Calculations on LaLuO3 [Pnma] with DFT-PBEsol yield a volume of 14 Å³ per atom.
Calculations on SrS3 [Pc, No. 7] with PET-MAD-S 1.6 (machine-learned potential) yield a volume of 25 Å³ per atom.
Calculations on Ba2ZnO3 [Immm, No. 71] with MACE-MPA-0 (machine-learned potential) yield a volume of 18 Å³ per atom. Experiment gives Ba2ZnO3 (C2/c) a volume of 17.36 Å³/atom (diffraction).
Calculations on Sn2Si3C4Ge [I-4m2, No. 119] with DFT-HSE06 yield a volume of 14 Å³ per atom.
Calculations on CaNiGeSi2 [I4mm, No. 107] with MS2 yield a volume of 17 Å³ per atom.
With DFT-PBEsol, we obtain for Sc5AgS8 [F-43m] a volume of 21 Å³ per atom.
Calculations on MgGeP2 [I-42d] (at 1.5 GPa) with DFT-PBEsol yield a volume of 21 Å³ per atom.
With r2SCAN+D4, we obtain for CuHgInTe3 [P1, No. 1] a volume of 32 Å³ per atom.
Calculations on Pt (+1% axial strain in the [001] direction) with DFT-HSE06 yield a volume of 15 Å³ per atom. As measured, unstrained Pt (Fm-3m) has a volume of 15.09 Å³/atom (diffraction).
Calculations on CaMgTi2O6 [R3] with PET-OMAD-S (machine-learned potential) yield a volume of 11 Å³ per atom.
Calculations on CsMgAgS2 [Cmme] (+1.5% biaxial strain in the (010) plane) with HISS+SOC yield a volume of 29 Å³ per atom.
With TM, we obtain for BaSr2Mg2O5 [C2/m] a volume of 15 Å³ per atom.